rVV10 run on GeRhTe3 (R-3), sheet, 1 layer finished: calculated E_g = 0.47 eV
r²SCAN run on In2Ga3P4Sb (Cm) finished: a = 7.071 Å, length of lattice vector b = 4.084 Å, lattice parameter c = 16.88 Å
HSE06 run on MgHg7S2Te6 (Pm) finished: calculated E_g = 0.21 eV
PBEsol run on Rb4IrO4 (C2/m), neutral oxygen-site vacancy, 36-site supercell finished: total spin moment per cell = 8 μ_B, maximum atom-resolved spin moment = 1.177 μ_B
PET-OMat-S (machine-learned potential) run on germanium-III finished: cell volume per atom = 21.7 Å^3/atom [experimental value: volume = 20.45 Å³/atom (diffraction)]
HSE06+D3(BJ) run on ordered Hf0.8Zr0.2S0.2Se1.8 (Cm) (remark: doubtful: it includes the strain energy of another functional's geometry) finished: mixing enthalpy with respect to Cm Hf5SSe9 and Cm Zr5SSe9 = 1.340 meV per atom
HSE06 run on V2HfTa2C5 (R3m), neutral vanadium-site vacancy (site 1 of 2), 40-site supercell finished: density of states within about 0.4 eV of the Fermi energy = 0.266 states/eV per atom
mTASK run on Mo2SSe2Te (Cm) finished: hole conductivity effective mass (directional harmonic mean) = 1.152 m₀
rMS-RPBEl run on NbPdZn2 (P4/mmm), (110) slab, 8.1 Å slab (remark: doubtful) finished: density of states within about 0.2 eV of the Fermi energy = 0.647 states/eV per atom
r²SCAN run on ordered Hf0.5Ti0.5O2 (P-42_1m), substitutional chlorine on the oxygen site (next to 2 Hf and 1 Ti), sublattice concentration 1/16 finished: total spin moment per cell = 1 μ_B, maximum atom-resolved spin moment = 0.422 μ_B
r²SCAN run on CoPtCu4 (P-3m1), (10-10) slab, 13.5 Å slab finished: work function = 4.74 eV
PBEsol run on KOsF6 (R-3) finished: ΔE_f = -2.16 eV atom⁻¹
HSE06 run on Fe4Al3, (001) film, about 10 Å thick ({100} on the underlying cubic axes) (remark: doubtful) finished: work function = 3.61 eV
optB86b-vdW run on Ni5GaBi (P4/mmm), neutral bismuth antisite on the nickel site (12-fold site), 28-atom supercell, referenced to the pure elements (remark: doubtful: it includes the strain energy of another functional's geometry) finished: energy of formation = 3.57 eV
rev-vdW-DF2 run on InSbSe (Cm) finished: ΔE_f = -0.28 eV atom⁻¹
revTPSS run on ordered Ca2Si0.5Ge0.5O4 (Cmmm) (remark: doubtful: it includes the strain energy of another functional's geometry) finished: ΔE_f = -2.77 eV atom⁻¹
evGW@r²SCAN run on ordered Ag2CdSn0.5Ge0.5S4 (Pm) finished: calculated E_g = 1.55 eV
HSE06 run on Ge2Si3 (I41), neutral Li interstitial, 40-atom cell finished: calculated max. energy gap near E_F = 1.006 eV, calculated occupied-unoccupied gap = 0.000 eV
r²SCAN run on SrAlSiH (P3m1), (11-20) slab, 12.6 Å slab finished: E_vac − E_VBM = 4.16 eV
r²SCAN+SOC run on Ca2RhPdN (P4/mmm), neutral Ca-on-Pd antisite, 40-atom cell, from the pure elements (remark: doubtful: it includes the strain energy of another functional's geometry) finished: energy of formation = 0.78 eV
SG4 run on Au4InSi (P-1), (100) slab, 4.5 Å slab finished: work function = 4.47 eV
HISS run on SnHgS2 (P-1) finished: density of states within about 0.2 eV of the Fermi energy = 0.244 states/eV per atom
MACE-MPA-0 (machine-learned potential) run on ordered InP0.25As0.25Sb0.5 (P3m1), (11-20) slab, 8.8 Å slab finished: specific surface energy = 0.34 J m⁻²
r²SCAN run on TiRh2 (Pnma), (100) surface, 10.5 Å film finished: density of states within about 0.2 eV of the Fermi energy = 0.713 states/eV per atom
HSEsol run on Pd2Ga2Al, (10-10)-oriented film, roughly 11 angstroms thick, using the ordered phase's crystallographic axes finished: calculated E_g = 0.00 eV
HLE16 run on ordered In0.5Ga0.5S0.5Se0.5 (Pmn2_1) finished: average electron effective mass = 0.34 m₀
PBEsol run on YScTa2O8 (C2), substitutional phosphorus on the oxygen site (site 4 of 4), sublattice concentration 1/16 finished: total spin moment per cell = 0.999 μ_B, maximum atom-resolved spin moment = 0.293 μ_B
LDA run on Cs2CdGeTe4 (I-42m) finished: calculated E_g (direct) = 1.089 eV
r²SCAN run on ZrMoZn4 (F-43m), neutral Zn-on-Zr antisite, 24-atom cell, from the pure elements finished: energy of formation = 2.93 eV
r²SCAN run on ordered BeCd0.25Zn0.75Te2 (P3m1), substitutional bismuth on the zinc site (site 2 of 3), 11.1% Bi doping finished: calculated max. energy gap near E_F = 1.323 eV, calculated occupied-unoccupied gap = 0.000 eV
OFR2 run on Hf2MnRh (P4/mmm), neutral manganese antisite on the rhodium site, 32-site supercell finished: density of states within about 0.4 eV of the Fermi energy = 0.657 states/eV per atom
r²SCAN run on La6IrCo (R-3) finished: density of states within about 0.4 eV of the Fermi energy = 1.074 states/eV per atom